Task: estimate the r²SCAN result for PbF₂ (lead fluoride) (No. 225).
Answer: a 5.919 Å
When it is measured, a = 5.931 Å (fluorite).

Q: What does GGA-PBEsol give for MAX-phase Mo₂GaC ((0001) biaxial strain ε_∥ = +1.2%, ordered-cell indexing)?
A: The a is 3.068 Å and the unit cell dimension c is 12.91 Å.
When unstrained Mo2GaC (P63/mmc) is measured, a = 3.01, c = 13.18 Å (powder).

Task: estimate the GGA-PBEsol result for the point defect Mg_Fe in HFeSe₂ (No. 58) (doped with 25% magnesium, biaxially strained by +0.8% in the ordered crystal's own (001) plane).
Answer: a 5.243 Å, b lattice parameter 5.842 Å, unit cell dimension c 3.759 Å, average distance from the dopant site to its 6 nearest neighbors 2.552 Å and per-atom volume change ΔV/V_0 4.571 %

Task: estimate the GGA-PBEsol result for the point defect Hf_Y in YScIn₂N₄ (No. 47) (1 out of 4).
Answer: a 3.278 Å, b lattice parameter 4.703 Å, unit cell dimension c 6.548 Å, average distance from the dopant site to its 6 nearest neighbors 2.253 Å and per-atom volume change ΔV/V_0 -0.790 %

Q: What does r²SCAN give for the point defect As_Si in Y₂AlSi₂ (No. 12) (1 out of 14)?
A: The a is 7.059 Å, the b lattice parameter is 8.712 Å, the unit cell dimension c is 4.060 Å, the average distance from the dopant site to its 3 nearest neighbors is 2.660 Å and the per-atom volume change ΔV/V_0 is 0.302 %.

Task: estimate the GGA-PBEsol result for MgMnSeTe (Pm).
Answer: a 6.863 Å, b lattice parameter 3.947 Å and unit cell dimension c 6.873 Å

Task: estimate the GGA-PBE result for SnSi₃Ge₄ (No. 160).
Answer: a 4.062 Å and unit cell dimension c 39.96 Å

Q: What does GGA-PBEsol give for the point defect In_Ge (next to 2 Ge and 2 Si) in Ge₅Si (No. 8) (biaxial ε_∥ = +1% on (001), doping level 1/25)?
A: The a is 6.912 Å, the b lattice parameter is 12.09 Å, the unit cell dimension c is 4.036 Å, the average distance from the dopant site to its 4 nearest neighbors is 2.562 Å and the per-atom volume change ΔV/V_0 is 0.788 %.

Task: estimate the rev-vdW-DF2 result for Pt₂SSeTe₂ (No. 6).
Answer: a 4.984 Å, b lattice parameter 3.897 Å and unit cell dimension c 6.747 Å

Task: estimate the GGA-PBEsol result for the point defect Si_N (next to 3 Al and 1 Ga) in Ga₄AlN₃P₂ (No. 8) (1 out of 9).
Answer: a 5.983 Å, b lattice parameter 3.455 Å, unit cell dimension c 14.58 Å, average distance from the dopant site to its 4 nearest neighbors 2.343 Å and per-atom volume change ΔV/V_0 4.069 %

Q: What does r²SCAN give for scheelite-type silver perrhenate?
A: The a is 5.360 Å, the unit cell dimension c is 11.57 Å, the volumetric mass density is 7.154 g/cm3, the mean nearest-neighbor separation is 1.875 Å and the shortest interatomic distance is 1.751 Å.
Experiment gives AgReO4 (I41/a) a = 5.35 Å (scheelite type) and a density of 7.05 g/cm³ (298 K).

Q: What does GGA-PBE give for the point defect Li_Zn (site 2 of 5) in Zn₅S₄Se (No. 160) (doped with 20% lithium)?
A: The a is 3.807 Å, the unit cell dimension c is 49.55 Å, the average distance from the dopant site to its 4 nearest neighbors is 2.540 Å and the per-atom volume change ΔV/V_0 is -0.131 %.

Task: estimate the GGA-PBEsol result for the point defect N_O in Cu₂O (cuprous oxide) (No. 224) (1 out of 8).
Answer: a 4.216 Å, average distance from the dopant site to its 4 nearest neighbors 1.789 Å and per-atom volume change ΔV/V_0 -0.483 %

Task: estimate the PBE+D3(BJ) result for the point defect Ge_P in BPS₄ (boron thiophosphate) (No. 23) (doped with 16.7% germanium).
Answer: a 5.277 Å, b lattice parameter 5.324 Å, unit cell dimension c 9.034 Å, average distance from the dopant site to its 4 nearest neighbors 2.217 Å and per-atom volume change ΔV/V_0 0.472 %

Q: What does GGA-PBEsol give for In₂AuSb₃ (No. 8)?
A: The a is 7.618 Å, the b lattice parameter is 13.95 Å and the unit cell dimension c is 4.600 Å.

Task: estimate the GGA-PBE result for Ta₃NbTi₂C₆ (No. 6).
Answer: a 5.429 Å, b lattice parameter 3.141 Å and unit cell dimension c 7.681 Å